monoclinic Rh₄Ru (#12) / HSE06 / V/N 13 A^3/atom
B2 CdCa / PBEsol / V/N 27 A^3/atom
orthorhombic Cd₂Zn₂S₃Se (#25) / WC / V/N 23 A^3/atom
beta-BiFeO3 (Pnma) / PBEsol (remark: not the ground state) / V/N 11 A^3/atom; vs expt.: BiFeO3 (R3c): volume = 12.36 Å³/atom (296 K, diffraction)
tetragonal Pd₅Rh (#123) / PBEsol / V/N 14 A^3/atom
tetragonal ZnCdSiGeAs₄ (#82) / LDA+U / V/N 22 A^3/atom
tetragonal NiRu₂Y₃ (#123) / r²SCAN / V/N 19 A^3/atom
monoclinic IrCuS₂ (#12) / HSE06 / V/N 17 A^3/atom
orthorhombic Bi₄PdNi₃Zr₄ (#42) / rev-vdW-DF2 / V/N 23 A^3/atom
cubic Al₂NiCu₃Ti₂ (#224) / PBEsol / V/N 13 A^3/atom
TaWMo2 (Immm) / r2SCAN+SOC / V/N 16 A^3/atom
monoclinic Zn₂CdO₃ (#9) / HSE06 / V/N 13 A^3/atom
monoclinic Al₆Mo₂Ti₇Sc (#5) / PET-OMAD-S (machine-learned potential) / V/N 16 A^3/atom
tetragonal RuNb₅ (#123) / r2SCAN+D3(BJ) / V/N 17 A^3/atom
monoclinic Al₂GaTi₃ (#12) / SevenNet-0 (machine-learned potential) / V/N 16 A^3/atom
monoclinic RuMoV₂CN (#5) / PBEsol / V/N 11 A^3/atom